Calculated properties

crystal  space group  case  functional  remark  result  measured
cubic SrTiO3  Pm-3m  +1% biaxial strain in the (110) plane  DFT-PBE  without LO-TO splitting  top optical phonon 506 cm-1  unstrained SrTiO3 (cubic perovskite, Pm-3m): highest zone-centre phonon 544 cm⁻¹ (single crystal, 300 K, infrared ellipsometry)
RbOs2O6  Fd-3m  -  DFT-r2SCAN  -  density of states within about 0.4 eV of the Fermi level 0.581 states/eV per atom  -
Ga3Al2P3As2  Imm2  -  DFT-PBEsol  -  theoretical smallest direct gap 1.353 eV  -
Li2BiAsF12  P-1  -  PW91  doubtful: it includes the strain energy of another functional's geometry  energy of formation -2.25 eV/atom  -
Ga2Al2NSb3  Pm  -  DFT-PBE  -  theoretical band gap 0.00 eV  -
beta-tin nitride  -  -  mBJ  doubtful  hole mass (harmonic mean over directions) 2.601 m_e  -
Li3Ag  Fm-3m  under biaxial strain of +1.6% in the (001) plane  DFT-PBEsol  -  lowest optical phonon at the zone centre (negative if imaginary) 169.8 cm⁻¹  -
YSc2Al2N5  Immm  -  SevenNet-0 (machine-learned potential)  without LO-TO splitting  top optical phonon 729 cm-1  -
Al2NP  P3m1  -  PBE0  -  theoretical band gap 0.83 eV  -
Sr2TiFeO6  Fm-3m  +3% uniaxial strain along [110]  WC  doubtful  net moment 0.21 μB/atom  -
Ta4Al3Ru  Im-3m  in the unit cell of Sc4Al3Ru  DFT-r2SCAN  -  density of states within about 0.2 eV of the Fermi level 1.071 states/eV per atom; elastic constant C11 35.38 GPa; elastic constant C12 142.0 GPa; elastic constant C44 7.30 GPa  -
MnP-type palladium monosilicide  -  -  DFT-PBE  -  volume 15.1 Å³/atom  volume 14.65 Å³/atom (diffraction)
NbMo3C2N2  P3m1  +3.6% biaxial strain in the (0001) plane, other dimensions held  r²SCAN+D3(BJ)  -  density of states within about 0.2 eV of the Fermi level 0.299 states/eV per atom; energy relative to the unstrained cell 61.91 meV/atom; mean in-plane stress, positive in tension 24.46 GPa  -
ZrSiC2  P3m1  P3m1 order with 38% unlike pairs  DFT-HSE06  doubtful: it includes the strain energy of another functional's geometry  energy relative to the P63mc order -14.03 meV/atom  -
Si2C3  R3m  P = 6 GPa  DFT-PBEsol  -  volume 9.1 Å³/atom  -
V2WMo2C5  R-3m  -  MACE-MPA-0 (machine-learned potential)  -  lowest optical phonon at the zone centre (negative if imaginary) -95.24 cm⁻¹  -
rock-salt HfC  Fm-3m  -1% biaxial strain in the (001) plane  DFT-PBE  without LO-TO splitting  top optical phonon 457 cm-1  -
β-nickel monoaluminide  -  under biaxial strain of -1% in the (001) plane  MACE-MPA-0 (machine-learned potential)  -  volume 11.9 Å³/atom  unstrained NiAl (Pm-3m): volume 11.96 Å³/atom (diffraction)
Cd2SnSiN4  Pc  under +3% shear between [010] and [001]  MACE-MPA-0 (machine-learned potential)  -  energy relative to the unstrained cell 2.404 meV/atom; shear stress 1.818 GPa  -
In4Ga2As3Sb3  P3m1  -  DFT-PBE  -  energy of formation -0.16 eV/atom  -
Cs2TaCl6  Fm-3m  -  DFT-PBEsol  -  volume 29.6 Å³/atom  volume 30.10 Å³/atom (200 K, diffraction)
VNbO4  Cmmm  ε_[100] = -4.5%, uniaxial  DFT-HSE06  -  net moment 0.33 μB/atom  -
ScYAlInO6  R3  -  SevenNet-0 (machine-learned potential)  -  elastic constant C44 40.12 GPa; Poisson's ratio (Hill average) 0.296; longitudinal speed of sound in a polycrystal 6.696 km/s; transverse speed of sound in a polycrystal 3.603 km/s; elastic Debye temperature 506.8 K  -
Al2B4N5P  P3m1  -  PBE+D3(BJ)  doubtful: the k-mesh, or the interpolation on it, may be too coarse  density of states within about 0.4 eV of the Fermi level 0.166 states/eV per atom  -